Calculated properties

At the r2SCAN meta-GGA level, La2Cu2I (P-6m2) shows a ρ of 6.387 g/cc, a mean NN distance of 2.922 Å, a lattice constant a of 4.268 Å, a c-axis lattice parameter of 8.764 Å and an average Cu-site bond length (3 nearest neighbors) of 2.464 Å.
According to r2SCAN meta-GGA, InSi3C3N (Pm) has a ρ of 4.551 g/cc, a mean NN distance of 1.879 Å, a lattice constant a of 5.211 Å, a b of 3.148 Å, a c-axis lattice parameter of 5.541 Å and a ∠(a, c) of the conventional cell of 90.33 degrees.
According to GGA-PBEsol, tetragonal Zn2AlIn (P4/mmm, #123) has a ρ of 6.471 g/cc, a mean NN distance of 2.808 Å, a lattice constant a of 2.943 Å, a c-axis lattice parameter of 8.074 Å and an average Zn-site bond length (13 nearest neighbors) of 2.972 Å.
According to r2SCAN meta-GGA, cubic AlCu2Rh (F-43m, #216) has a ρ of 8.470 g/cc, a mean NN distance of 2.539 Å, a lattice constant a of 5.863 Å and an average Rh-site bond length (8 nearest neighbors) of 2.539 Å.
According to r2SCAN meta-GGA, Zn4Sb2IBr (I-4) has a ρ of 4.968 g/cc, a mean NN distance of 2.621 Å, a lattice constant a of 6.136 Å, a c-axis lattice parameter of 12.64 Å and an average Sb-site bond length (4 nearest neighbors) of 2.556 Å.
At the r2SCAN meta-GGA level, TiCu3 (P4/mmm) shows a ρ of 7.753 g/cc, a mean NN distance of 2.545 Å, a lattice constant a of 2.688 Å, a c-axis lattice parameter of 7.071 Å and an average Ti-site bond length (12 nearest neighbors) of 2.695 Å.
According to r2SCAN meta-GGA, rhombohedral AlZn2CuY4 (R-3m, #166) has a ρ of 5.342 g/cc, a mean NN distance of 3.022 Å, a lattice constant a of 5.027 Å, a c-axis lattice parameter of 24.59 Å and an average Cu-site bond length (8 nearest neighbors) of 3.031 Å.
According to r2SCAN meta-GGA, FeB-type HfB (Pnma, #62) has a ρ of 12.21 g/cc, a mean NN distance of 2.197 Å, a lattice constant a of 6.516 Å, a b of 3.214 Å, a c-axis lattice parameter of 4.916 Å and an average Hf-site bond length (7 nearest neighbors) of 2.548 Å. As measured, it has a density of 12.19 g/cm³ (orthorhombic, theoretical density) and a = 6.521, b = 3.221 Å (X-ray diffraction, on the paper's own axes).
According to r2SCAN meta-GGA, hexagonal Al5V (P6322, #182) has a ρ of 3.444 g/cc, a mean NN distance of 2.720 Å, a lattice constant a of 4.858 Å, a c-axis lattice parameter of 8.767 Å and an average V-site bond length (12 nearest neighbors) of 2.760 Å.
At the GGA-PBEsol level, CePtIn3 (I4mm) shows a ρ of 9.621 g/cc, a mean NN distance of 2.779 Å and an average distance between Ce and its 12 nearest neighbours of 3.398 Å.
At the r2SCAN meta-GGA level, Cs5HBr4 (I4/m) shows a ρ of 3.532 g/cc, a mean NN distance of 3.463 Å, a lattice constant a of 11.32 Å, a c-axis lattice parameter of 7.230 Å and an average distance between Cs and its 6 nearest neighbours of 3.596 Å.
According to r2SCAN meta-GGA, rhombohedral Ga5PSb4 (R3m, #160) has a ρ of 5.314 g/cc, a mean NN distance of 2.562 Å, a lattice constant a of 4.247 Å, a c-axis lattice parameter of 52.00 Å and an average Ga-site bond length (4 nearest neighbors) of 2.602 Å.
At the r2SCAN meta-GGA level, monoclinic Au2Mg2Sr2SiGe3 (C2, #5) shows a ρ of 6.704 g/cc, a mean NN distance of 2.695 Å, a lattice constant a of 6.191 Å, a b of 11.16 Å, a c-axis lattice parameter of 6.195 Å and a ∠(a, c) of the conventional cell of 90.39 degrees.
At the r2SCAN meta-GGA level, orthorhombic NiZr3N (Cmcm, #63) shows a ρ of 7.123 g/cc, a mean NN distance of 2.355 Å, a lattice constant a of 3.311 Å, a b of 11.09 Å, a c-axis lattice parameter of 8.795 Å and an average distance between N and its 6 nearest neighbours of 2.286 Å.
At the HSE06 hybrid DFT level, tetragonal TlCsSe (P4/nmm, #129) shows a ρ of 5.837 g/cc, a mean NN distance of 3.401 Å, a lattice constant a of 5.240 Å, a c-axis lattice parameter of 8.627 Å and an average Tl-site bond length (4 nearest neighbors) of 3.275 Å.
At the r2SCAN meta-GGA level, hexagonal Ti2SbP (P63/mmc, #194) shows a ρ of 5.725 g/cc, a mean NN distance of 2.544 Å, a lattice constant a of 3.640 Å, a c-axis lattice parameter of 12.56 Å and an average Ti-site bond length (3 nearest neighbors) of 2.453 Å.
At the r2SCAN meta-GGA level, cubic Na4Br3F (Pm-3m, #221) shows a ρ of 3.076 g/cc, a mean NN distance of 2.871 Å, a lattice constant a of 5.742 Å, an average distance between F and its 6 nearest neighbours of 2.871 Å and an average distance between Br and its 6 nearest neighbours of 2.871 Å.
At the r2SCAN meta-GGA level, trigonal ZrSc2SrO6 (P-3m1, #164) shows a ρ of 4.414 g/cc, a mean NN distance of 2.081 Å, a lattice constant a of 3.607 Å, a c-axis lattice parameter of 12.18 Å and an average Zr-site bond length (8 nearest neighbors) of 2.241 Å.
At the r2SCAN meta-GGA level, cubic HgBe3S4 (P-43m, #215) shows a ρ of 4.329 g/cc, a mean NN distance of 2.201 Å, a lattice constant a of 5.149 Å, an average distance between Be and its 4 nearest neighbours of 2.164 Å and an average distance between Hg and its 4 nearest neighbours of 2.459 Å.
At the r²SCAN+D3(BJ) level, AuAsSe (Cm) shows a ρ of 9.165 g/cc, a mean NN distance of 2.497 Å, a lattice constant a of 7.917 Å, a b of 5.653 Å, a c-axis lattice parameter of 6.107 Å and a ∠(a, c) of the conventional cell of 111.5 degrees.
According to r2SCAN meta-GGA, cubic RuMoZr2 (Fm-3m, #225) has a ρ of 8.838 g/cc, a mean NN distance of 2.850 Å, a lattice constant a of 6.582 Å and an average Ru-site bond length (8 nearest neighbors) of 2.850 Å.
According to r2SCAN meta-GGA, rhombohedral ZnCdO2 (R3m, #160) has a ρ of 6.272 g/cc, a mean NN distance of 2.036 Å, a lattice constant a of 3.362 Å, a c-axis lattice parameter of 34.04 Å and an average O-site bond length (4 nearest neighbors) of 2.088 Å.
According to r2SCAN meta-GGA, orthorhombic CaRb2I3Cl (Immm, #71) has a ρ of 3.388 g/cc, a mean NN distance of 3.136 Å, a lattice constant a of 5.323 Å, a b of 6.088 Å, a c-axis lattice parameter of 18.97 Å and an average Ca-site bond length (2 nearest neighbors) of 2.662 Å.
At the r2SCAN meta-GGA level, hcp Au (P63/mmc, #194) (uniaxially strained by -0.5% along [11-20]) shows a ρ of 18.65 g/cc, a mean NN distance of 2.871 Å, a shortest Au nearest-neighbour distance of 2.871 Å and a longest Au–neighbour distance in the first coordination sphere of 2.953 Å. In experiments on unstrained Au (Fm-3m), the density is 19.3 g/cm³ (pure).
At the r2SCAN meta-GGA level, orthorhombic CuPt2Nb (Pmmm, #47) shows a ρ of 15.23 g/cc, a mean NN distance of 2.717 Å, a lattice constant a of 2.805 Å, a b of 3.818 Å, a c-axis lattice parameter of 5.566 Å and an average Nb-site bond length (12 nearest neighbors) of 2.779 Å.
According to r²SCAN+D3(BJ), orthorhombic VCu2Te2S2 (Cmm2, #35) has a ρ of 4.996 g/cc, a mean NN distance of 2.290 Å, a lattice constant a of 7.248 Å, a b of 8.189 Å, a c-axis lattice parameter of 5.570 Å and an average distance between S and its 3 nearest neighbours of 2.223 Å.
According to r2SCAN meta-GGA, Cu3Ga2Al (P4/mmm) has a ρ of 7.424 g/cc, a mean NN distance of 2.597 Å, a lattice constant a of 3.158 Å, a c-axis lattice parameter of 8.007 Å and an average Cu-site bond length (8 nearest neighbors) of 2.602 Å.
According to GGA-PBEsol, trigonal Be2LiNaP2 (P-3m1, #164) has a ρ of 2.010 g/cc, a mean NN distance of 2.358 Å, a lattice constant a of 3.642 Å, a c-axis lattice parameter of 7.905 Å and an average P-site bond length (3 nearest neighbors) of 2.104 Å.
According to r2SCAN meta-GGA, Hf2TiCN2 (I4/mmm) has a ρ of 10.94 g/cc, a mean NN distance of 2.205 Å, a lattice constant a of 3.147 Å, a c-axis lattice parameter of 13.63 Å and an average Ti-site bond length (6 nearest neighbors) of 2.244 Å.
According to r2SCAN meta-GGA, Cd3Mg2SeTe4 (I-4m2) has a ρ of 4.906 g/cc, a mean NN distance of 2.761 Å, a lattice constant a of 4.562 Å, a c-axis lattice parameter of 31.72 Å and an average Mg-site bond length (4 nearest neighbors) of 2.708 Å.
According to HSE06+D3, orthorhombic CrAlO2Cl2 (Pmm2, #25) has a ρ of 3.208 g/cc, a mean NN distance of 2.054 Å, a lattice constant a of 3.141 Å, a b of 3.757 Å, a c-axis lattice parameter of 7.979 Å and an average Cr-site bond length (6 nearest neighbors) of 2.090 Å.
According to r2SCAN meta-GGA, V4CrFe3 (C2) has a ρ of 7.540 g/cc, a mean NN distance of 2.419 Å, a lattice constant a of 4.898 Å, a b of 8.211 Å, a c-axis lattice parameter of 4.897 Å and a ∠(a, c) of the conventional cell of 108.8 degrees.